Computed values

ordered Sn₀.₅Ge₀.₅O₂ (I4₁/a), (001) face, 10.9 Å thick film by HSE06@PBE -> ionization potential (IP) 9.2 eV
rhombohedral WS₂, two-dimensional crystal, 5-layer by r2SCAN+rVV10 (remark: doubtful) -> ionization potential (IP) 5.0 eV; vs experiment: WS2 (R3m): ionisation energy = 5.74 eV (film, 1 layer)